DFT results

With PET-OMat (a learned potential that was trained on PBE), at its own relaxed structure and not DFT's, we obtain for AlB2-type yttrium diboride a cell volume per atom of 12 Å^3/atom. Measurements on YB2 (P6/mmm) find a volume of 11.98 Å³/atom (diffraction).